| Formula | Space group | Method | Result | observed |
|---|---|---|---|---|
| In6N4PAs | P3m1 | PET-OMAD-S (machine-learned potential) | lowest optical phonon at the zone centre (negative if imaginary) 27.58 cm⁻¹ | - |
| high quartz (silicon dioxide) | - | PBEsol | lowest optical phonon at the zone centre (negative if imaginary) -64.22 cm⁻¹; mean electronic relative permittivity 2.382; long-wavelength refractive index (mean over directions) 1.543; birefringence (extraordinary less ordinary index) 0.006 | refractive index 1.54 (high (β) quartz, at 589 nm, average over directions, high-temperature form), size of the birefringence 0.0076 (high quartz (α-quartz in the source's naming), high-temperature phase, stable above 575 C); SiO2 (amorphous): electronic permittivity 2.25 |
| LiAgSi2 (lithium silver silicide) | P-6m2 | optPBE-vdW | lowest optical phonon at the zone centre (negative if imaginary) 59.73 cm⁻¹ | - |
| Sc2SbTe | R-3m | GAM | lowest optical phonon at the zone centre (negative if imaginary) 98.63 cm⁻¹ | - |
| CdCoO2 (cadmium cobalt oxide) | P4/mmm | vdW-DF2 | lowest optical phonon at the zone centre (negative if imaginary) -152.8 cm⁻¹ | - |
| Fe-Co-Pt-Pd compound FeCoPtPd | Pmmm | EAM (force field) | lowest optical phonon at the zone centre (negative if imaginary) 118.3 cm⁻¹ | - |
| NaPuCO5 | P63/mmc | PBEsol | lowest optical phonon at the zone centre (negative if imaginary) -56.81 cm⁻¹ | - |
| wurtzite lithium chloride | - | PBEsol | lowest optical phonon at the zone centre (negative if imaginary) 72.37 cm⁻¹; mean electronic relative permittivity 2.540; long-wavelength refractive index (mean over directions) 1.594; birefringence (extraordinary less ordinary index) 0.011 | LiCl (Fm-3m): electronic permittivity 2.78, refractive index 1.662 (at 589.3 nm, immersion method) |
| Sc4Bi3S (scandium bismuth sulfide) | Cmmm | SevenNet-l3i5 (machine-learned potential) | lowest optical phonon at the zone centre (negative if imaginary) 36.93 cm⁻¹ | - |
| Ta-Ni compound Ta4Ni | I4/m | MACE-MPA-0 (machine-learned potential) | lowest optical phonon at the zone centre (negative if imaginary) 80.43 cm⁻¹ | - |
| SrAl2P2 (strontium aluminum phosphide) | P63/mmc | PBEsol | lowest optical phonon at the zone centre (negative if imaginary) 52.04 cm⁻¹; onset of strong absorption (10 per μm) 1.801 eV; reflectance at 589 nm 37.63 %; refractive index at 589 nm 4.068; extinction coefficient at 589 nm 0.635; refractive index at 193 nm 1.014 | - |
| Mg-Ru-Ag compound Mg4RuAg3 | P4/mmm | PBEsol | lowest optical phonon at the zone centre (negative if imaginary) 69.35 cm⁻¹ | - |